According to rev-vdW-DF2, BaAg2SnS4 in I222 has a volume per atom of 25.0 Å^3/atom. Experimentally, it has a volume of 24.78 Å³/atom (diffraction).
At the B3LYP level, OsTe2 in Pa-3 shows a volume per atom of 23.1 Å^3/atom. Experimentally, it has a volume of 21.81 Å³/atom (diffraction).
According to optB86b-vdW, A15 Mo3Ga has a volume per atom of 15.1 Å^3/atom. When Mo3Ga (Pm-3n) is measured, the volume is 15.06 Å³/atom (40 K, diffraction).
At the BLYP level, tetragonal tungsten disilicide in I4/mmm shows a volume per atom of 14.3 Å^3/atom. Measurements on WSi2 (I4/mmm) find a volume of 13.48 Å³/atom (diffraction).
According to GGA-PBEsol, B2 cesium chloride has a volume per atom of 33.7 Å^3/atom. Experimentally, CsCl (Pm-3m) has a volume of 35.04 Å³/atom (diffraction).
According to vdW-DF-cx, cristobalite-type boron phosphate in I-4 has a volume per atom of 10.5 Å^3/atom. In the lab, it shows a volume of 10.38 Å³/atom (diffraction).
According to r2SCAN+D3, CrB-type yttrium monosilicide has a volume per atom of 21.4 Å^3/atom.
At the revPBE level, alpha-tantalum hemicarbide shows a volume per atom of 14.1 Å^3/atom. Measurements on it find a volume of 13.77 Å³/atom (293 K, diffraction).
At the optB86b-vdW level, Co2FeSi in Fm-3m shows a volume per atom of 10.9 Å^3/atom.
According to r2SCAN+rVV10, α-BaZn2As2 in Pnma has a volume per atom of 22.8 Å^3/atom. Experimentally, BaZn2As2 (Pnma) has a volume of 23.19 Å³/atom (diffraction).
At the rVV10 level, YNiGe3 in Cmmm shows a volume per atom of 18.8 Å^3/atom.
According to BLYP, sigma-phase Ta2Al has a volume per atom of 17.7 Å^3/atom.
According to r2SCAN+D4, VOCl in Pmmn has a volume per atom of 16.5 Å^3/atom. As measured, it has a volume of 16.44 Å³/atom (diffraction).
According to PBE+D3, mercuric sulfate (HgSO4) in Pmn21 has a volume per atom of 13.2 Å^3/atom. When it is measured, the volume is 12.59 Å³/atom (diffraction).
At the HSE06+D3 level, EuPO4 in P21/c shows a volume per atom of 11.5 Å^3/atom. In experiments on it, the volume is 11.57 Å³/atom (diffraction).
According to BLYP, tungsten tetraboride (WB4) in P63/mmc has a volume per atom of 8.6 Å^3/atom.